{"formula": "Hf₃N₄V", "sg": "Pm3̄m", "xc": "PBEsol", "remark": "not the ground state", "volume [A^3/atom]": 11}
{"formula": "Ge₂STe", "sg": "R3m", "case": "+0.75% (0001) biaxial strain", "xc": "rev-vdW-DF2", "volume [A^3/atom]": 24}
{"formula": "zinc-blende BeSe", "sg": "F-43m", "case": "-2.25% biaxial strain in the (001) plane", "xc": "PET-MAD-S 1.6 (machine-learned potential)", "volume [A^3/atom]": 17}
{"formula": "cubic AsB", "sg": "F4̄3m", "experiment": "volume 13.63 Å³/atom (diffraction)", "xc": "PBE+D3", "volume [A^3/atom]": 14}
{"formula": "zinc-blende CdTe", "sg": "F-43m", "case": "at 8 GPa", "experiment": "CdTe (F-43m) at ambient pressure: volume 34.01 Å³/atom (diffraction)", "xc": "PBEsol", "volume [A^3/atom]": 30}
{"formula": "NbRh", "sg": "P4/mmm", "experiment": "volume 15.38 Å³/atom (diffraction)", "xc": "LAK", "volume [A^3/atom]": 17}
{"formula": "AgNb₃", "sg": "Pm3̄m", "xc": "WC", "volume [A^3/atom]": 17}
{"formula": "CaSi2", "sg": "I4/mmm", "experiment": "CaSi2 (P-3m1): volume 22.25 Å³/atom (diffraction)", "xc": "SevenNet-l3i5 (machine-learned potential)", "volume [A^3/atom]": 22}